DFT results

| Crystal | Symmetry | Case | Method | Remark | Result | experiment |
|---|---|---|---|---|---|---|
| trigonal Na2PdC2 | P-3m1, #164 | - | hybrid DFT (HSE06) | - | total magnetic moment per atom 0.0 μB per atom | - |
| tetragonal Hf2Pt3 | I4/mmm, #139 | (114) slab | DFT (r2SCAN) | - | surface energy σ 1.9 J/m2 | - |
| L10-ordered MnGa | - | - | r²SCAN+DMFT at 600 K with a fixed double counting, paramagnetic, with an assumed rate for phonons | - | DMFT resistivity at 600 K 179 μΩ cm; thermoelectric power calculated within DMFT at 600 K 0.6 uV/K | - |
| Si2ON2 | Cmc21 | (010) surface | DFT (r2SCAN) | - | surface energy σ 2.3 J/m2 | - |
| orthorhombic Li2MgGeO4 | Pmn21, #31 | - | DFT (r2SCAN) | - | aa component of the lattice thermal conductivity tensor at 300 K (BTE with r2SCAN force constants) 24.68 W/m-K; b-axis lattice thermal conductivity at 300 K from the Boltzmann transport equation with r2SCAN 11.63 W/m-K; lattice thermal conductivity along the c axis at 300 K (BTE, r2SCAN) 19.88 W/m-K; Λ at κ_cum/κL = 0.5 (r2SCAN phonon BTE, 300 K) 52.9 nm; average lattice thermal conductivity κL at 300 K without isotope scattering (Boltzmann transport equation, r2SCAN) 19.72 W/m-K; 4-phonon to total scattering rate ratio for heat-carrying modes (phonon BTE, r2SCAN, 300 K) 3.6 % | - |
| MgHfO3 | R3c | - | PBE0 | - | calculated bandgap energy 7.7 eV | - |
| triclinic Ca3Mg2Fe(CO3)6 | P-1, #2 | - | r²SCAN+U | - | E_f -2.3 eV atom⁻¹ | - |
| monoclinic CuAlTeS | Cc, #9 | - | hybrid DFT (HSE06) | - | calculated bandgap energy 2.5 eV | - |
| trigonal Cd3Ta6O11 | P-3m1, #164 | - | r²SCAN+rVV10 | - | shear modulus μ 69 GPa; E-modulus 184 GPa | - |
| cubic Cd6SnO8 | Fm-3m, #225 | temperature: 300, mass of: Sn, mass: 72.6 | Boltzmann equation in r²SCAN, with Sn's mass set to 72.6 | - | orientation-averaged phonon thermal conductivity at 300 K from the Boltzmann transport equation using r²SCAN and a modified mass for one element 4.29 W/m-K; largest principal value of the r2SCAN BTE lattice thermal conductivity tensor at 300 K with the mass of one element artificially altered 4.29 W/m-K; minimum over directions of the lattice thermal conductivity κl at 300 K from r2SCAN Boltzmann transport with mass substitution on one element 4.29 W/m-K; lattice thermal conductivity anisotropy κ_max/κ_min at 300 K with one element's mass changed (BTE, r2SCAN) 1.00; isotopically pure average lattice thermal conductivity at 300 K (r2SCAN, BTE, one element's mass changed) 4.32 W/m-K; mean fractional linewidth ⟨Γ/ω⟩ at T = 300 K from the phonon BTE (r2SCAN, one element assigned a different mass) 4.74 % | - |
| tetragonal CaZnAl3 | I4mm, #107 | - | DFT (PBEsol) | - | phonon-limited resistivity along the most conductive direction at 300 K 7.51 μΩ cm; resistivity anisotropy ρ_max/ρ_min 4.90; phonon-limited electrical resistivity at 77 K from the Ziman formula 1.26 μΩ cm; phonon-limited TCR at 300 K 0.384 % per K; Drude transport lifetime τtr at T = 300 K 22.0 fs; plasma frequency (PBEsol) 4.67 eV | - |
| tetragonal AgCd2GaTe4 | I-42m, #121 | - | r²SCAN+rVV10 | - | largest eigenvalue of κ_lat (r2SCAN, phonon BTE, T = 300 K) 2.12 W/m-K | - |
| Hg4SeS3 | P3221 | temperature: 300 | Boltzmann equation in r²SCAN+rVV10 | - | mean κ_lat at T = 300 K obtained by solving the phonon Boltzmann equation with r2SCAN force constants 0.84 W/m-K; r2SCAN+vdW average phonon linewidth-to-frequency ratio at 300 K 3.5 %; off-diagonal share of the phonon thermal conductivity at 300 K (r2SCAN including dispersion interactions) 19.02 % | - |
| tetragonal NbMn2Ni9 | P4/mmm, #123 | - | DFT (r2SCAN) | - | ρ 8.80 g/cc; energy relative to the most stable decomposition products 36 meV/atom; cohesive energy 4.74 eV atom⁻¹; DOS(EF) 0.59 per eV per atom | - |
| orthorhombic ordered Mg0.75Hg0.25S | Pmn21, #31 | (120) slab | DFT (r2SCAN) | - | surface energy σ 0.5 J/m2 | - |
| ilmenite-type LiNbO3 | - | - | rev-vdW-DF2 | - | cell volume per atom 11 A^3/atom | volume 11.26 Å³/atom (diffraction) |
| Mg4ZnTe5 | R3m | - | r²SCAN+rVV10 | - | aa component of the lattice thermal conductivity tensor at 300 K (BTE with r2SCAN force constants) 9.09 W/m-K; b-axis lattice thermal conductivity at 300 K from the Boltzmann transport equation with r2SCAN 9.09 W/m-K; lattice thermal conductivity along the c axis at 300 K (BTE, r2SCAN) 7.61 W/m-K; Λ at κ_cum/κL = 0.5 (r2SCAN phonon BTE, 300 K) 72.0 nm; average lattice thermal conductivity κL at 300 K without isotope scattering (Boltzmann transport equation, r2SCAN) 8.92 W/m-K; 4-phonon to total scattering rate ratio for heat-carrying modes (phonon BTE, r2SCAN, 300 K) 17.0 % | - |
| tetragonal CsCd4As3 | P4/mmm, #123 | - | hybrid DFT (HSE06) | - | calculated minimum direct energy gap 0.82 eV; calculated SOC-corrected band gap 0.73 eV; ρ 5.90 g/cc; energy relative to the most stable decomposition products -16 meV/atom | - |
| orthorhombic CaMnSnO4 | Pnma, #62 | - | r²SCAN+U | - | shear modulus μ 43 GPa; E-modulus 113 GPa | - |
| orthorhombic Ta3Mo5 | Immm, #71 | - | r²SCAN, for the best-conducting or the mean polarisation | above a zero of ε1 at 2.03 eV that is too damped to count | energy of the lowest-lying plasmon mode for the most conducting or the mean polarization 11.33 eV | - |
| rhombohedral ordered Hf0.5Ti0.5C | R-3m, #166 | - | DFT (r2SCAN) | - | electrical resistivity due to phonon scattering at 300 K in the direction of highest conductivity, calculated with r²SCAN 13.00 μΩ cm; resistivity anisotropy ρ_max/ρ_min (r2SCAN) 1.10; phonon contribution to the resistivity at 77 K (Ziman formula, r2SCAN meta-GGA) 0.78 μΩ cm; phonon-limited (1/ρ)(dρ/dT) at T = 300 K from r2SCAN 0.518 % per K; r2SCAN Drude scattering time τ at 300 K 25.0 fs; intraband plasma energy at the r2SCAN level 3.76 eV | - |
| zinc-blende BN | - | - | r²SCAN, quasi-harmonic to first order | - | αV/3 at 300 K (r2SCAN) 1.8 ppm/°C; mean αL (r²SCAN, 300–1000 K) 4.2 ppm/°C; Grüneisen γ (300 K, r²SCAN) 0.91; (∂P/∂T)_V at 300 K (r2SCAN) 2.04 MPa/K | linear thermal expansion coefficient 1.2 10⁻⁶/K (zinc blende, 300 K) |
| tetragonal V3Si | P42/n, #86 | - | DFT (r2SCAN) | - | intermediate-to-maximum principal plasma frequency ratio 0.79; fraction of incident solar radiation absorbed by a flat surface 40 %; daylight transmittance at a film thickness of 10 nm 18.3 %; plasmonic FOM (−Re ε/Im ε) at 555 nm 0.00; reflectance at 555 nm 56 %; reflectance difference between polarizations at 555 nm 4 points | - |
| orthorhombic ScCrO3 | Pnma, #62 | - | r²SCAN+DMFT at 600 K with no U on the anions, paramagnetic, at long wavelengths | - | DMFT refractive index n in the long-wavelength limit 2.318 | - |